DFT results

compound; space group; theory; remark; formation energy [eV atom⁻¹]; expt.
SiC; P-6m2; DFT (PBE); -; 1.07; SiC (phase not stated): formation enthalpy -15 kcal/mol (298 K)
TaSi3C2Ge2; P3m1; r2SCAN meta-GGA; -; 0.23; -
ordered In₀.₄Ga₀.₆As₀.₆Sb₀.₄; R3m, rhombohedral; MS2; doubtful: it includes the strain energy of another functional's geometry; -0.14; -
SnPt₂Te₆; P3̄m1, trigonal; DFT-LDA; doubtful: it includes the strain energy of another functional's geometry; -0.31; -
TaW₂CN₂; P6̄m2, hexagonal; PET-OMAD-S (machine-learned potential); -; -0.68; -
ZrSiC₂; P6₃mc, hexagonal; PET-OMAD-S (machine-learned potential); -; 0.01; -
HfMnW; Imma, orthorhombic; DFT (PBE); -; -0.19; -
PbLiOF; P4/nmm, tetragonal; DFT (PBE); -; -1.68; -
TiN (titanium nitride); -; DFT (PBE); -; -1.81; formation enthalpy -338.1 kJ/mol (298 K)
ordered SnSe₁.₂₅Te₀.₇₅; Pm, monoclinic; MS2; doubtful: it includes the strain energy of another functional's geometry; -0.20; -
ordered Hf₀.₅Ti₀.₅Si₂; Amm2, orthorhombic; PET-OMAD-S (machine-learned potential); -; -0.66; -
InTiF₄; P4̄3m, cubic; DFT (PBE); -; -2.60; -
ZrTaTi2Si4; Pmmm; PET-OMAD-S (machine-learned potential); -; -0.52; -
Sr₂BiNbO₆; I4/m, tetragonal; r2SCAN meta-GGA; -; -2.71; -
ZnSnO₂; P4mm, tetragonal; SevenNet-l3i5 (machine-learned potential); doubtful: it includes the strain energy of another functional's geometry; -1.15; -
SrPbO3; Imma; DFT (PBE); -; -1.72; SrPbO3 (Pnma): formation enthalpy -949.4 kJ/mol (powder, 298.15 K, isoperibol solution calorimetry in 6M HCl)
CoPtPdNi; Pmmm, orthorhombic; DFT (PBE); -; -0.02; -
Zn₂GeP₂Br₂; C2, monoclinic; DFT (PBE); -; -0.25; -
Mg₂BVO₆; R3, rhombohedral; rev-vdW-DF2; doubtful: it includes the strain energy of another functional's geometry; -2.68; -
Mg4Co7As6; Im-3m; DFT (PBE); -; -0.38; -
NiCoIn; P3m1, trigonal; LAK; doubtful: it includes the strain energy of another functional's geometry; 0.14; -
ordered WS₀.₂₅Se₁.₅Te₀.₂₅; Cm, monoclinic; optB88-vdW; doubtful: it includes the strain energy of another functional's geometry; -0.51; -
Ba₂NaOsO₆; Fm3̄m, cubic; SevenNet-0 (machine-learned potential); -; -2.03; -
CuAu-I ordered In₀.₅Ga₀.₅As; P4̄m2, tetragonal; SevenNet-l3i5 (machine-learned potential); -; -0.28; -
ordered Mg₀.₅Zn₀.₅Se; R3̄m, rhombohedral; PET-MAD-S 1.6 (machine-learned potential); -; -0.98; -
SnMo₂ReS₈; P3m1, trigonal; DFT-LDA; doubtful: it includes the strain energy of another functional's geometry; -0.79; -
CuPbAl₂S₅; P3m1, trigonal; DFT-LDA; doubtful: it includes the strain energy of another functional's geometry; -0.74; -
NbSiCSn; P3m1, trigonal; rev-vdW-DF2; doubtful: it includes the strain energy of another functional's geometry; 0.50; -
ScTl3V2O8; P-3m1; PBE+U; -; -2.16; -
CoNiPCl; P3m1, trigonal; PET-OMat-S (machine-learned potential); -; -0.15; -
InGa₂Sb₃; C222, orthorhombic; PBE+D3; doubtful: it includes the strain energy of another functional's geometry; -0.14; -
cubic cobalt monogermanide; -; LAK; -; 0.17; -